DFT results

Within evGW0 from r²SCAN, NaSbO2 [C2/c] is found to have a least direct gap by evGW0 of 3.31 eV. PdCs₂Se₂ [Immm] was studied in evGW0 from r²SCAN, where its least direct gap by evGW0 equals 2.78 eV. Mg3Sb2 [P-3m1] was studied in evGW0 from PBE, where its least direct gap by evGW0 equals 1.84 eV. Bi₂OS₂ [P4/nmm] was studied in evGW0 from PBE, where its least direct gap by evGW0 equals 1.27 eV. Experiment gives it a band gap of 0.99 eV (tetragonal layered, CeOBiS2 type, powder, diffuse reflectance). cubic Y₂O₃ [Ia3̄] was studied in evGW0 from r²SCAN, where its least direct gap by evGW0 equals 6.46 eV. In the lab, it shows a band gap of 5.6 eV (approximate value). Cd₂PI [I4̄2d] was studied in evGW0 from r²SCAN, where its least direct gap by evGW0 equals 2.36 eV.